Simulation summary

At the PET-OMAD-S (machine-learned potential) level, rhombohedral MgGeN2 (R-3m, no. 166) (-1% [11-20] uniaxial strain) shows a mean atomic volume of 9.4 A^3/atom. At the HISS level, monoclinic Ta3Nb3As3Sb2P (C2, no. 5) (at p = 4 GPa) shows a mean atomic volume of 17.6 A^3/atom. At the PET-OMat-S (machine-learned potential) level, rhombohedral AuAg (R-3m, no. 166) shows a mean atomic volume of 17.8 A^3/atom. According to HSE06, tetragonal TiZrTa2Si2 (I4mm, no. 107) has a mean atomic volume of 17.3 A^3/atom. According to SCAN, chalcopyrite AgAlTe2 has a mean atomic volume of 30.2 A^3/atom. Measurements on AgAlTe2 (I-42d) find a volume of 29.31 Å³/atom (diffraction). At the PET-OMat-S (machine-learned potential) level, rhombohedral Pd3Ag (R-3m, no. 166) shows a mean atomic volume of 15.8 A^3/atom. At the r2SCAN level, monoclinic SbGa3NAs3 (Pm, no. 6) shows a mean atomic volume of 21.0 A^3/atom. According to TM, RuSi2Al6 (P-62m) has a mean atomic volume of 15.4 A^3/atom. At the SevenNet-0 (machine-learned potential) level, Heusler MnNi2Sb (Fm-3m, no. 225) shows a mean atomic volume of 13.8 A^3/atom. In experiments on it, the volume is 13.50 Å³/atom (diffraction). At the SevenNet-l3i5 (machine-learned potential) level, monoclinic Na2MoO2Se2 (C2/c, no. 15) (remark: doubtful: it relaxed to a cell whose proportions differ from the given one's by over 8%) shows a mean atomic volume of 24.4 A^3/atom. According to HSE06, tetragonal NbNi2Si2 (I4/mmm, no. 139) has a mean atomic volume of 12.7 A^3/atom. According to LDA, tetragonal CeCuOSe (P4/nmm, no. 129) has a mean atomic volume of 16.1 A^3/atom. At the HSE06 level, Mg2CuN2 (C2/m) shows a mean atomic volume of 12.7 A^3/atom. According to EAM (force field), monoclinic PtAl5 (C2/m, no. 12) has a mean atomic volume of 15.6 A^3/atom. According to HSE06, triclinic MnCoPtNi (P-1, no. 2) has a mean atomic volume of 13.7 A^3/atom. At the HSE06 level, Ti2AlC MAX phase (P63/mmc) shows a mean atomic volume of 13.7 A^3/atom.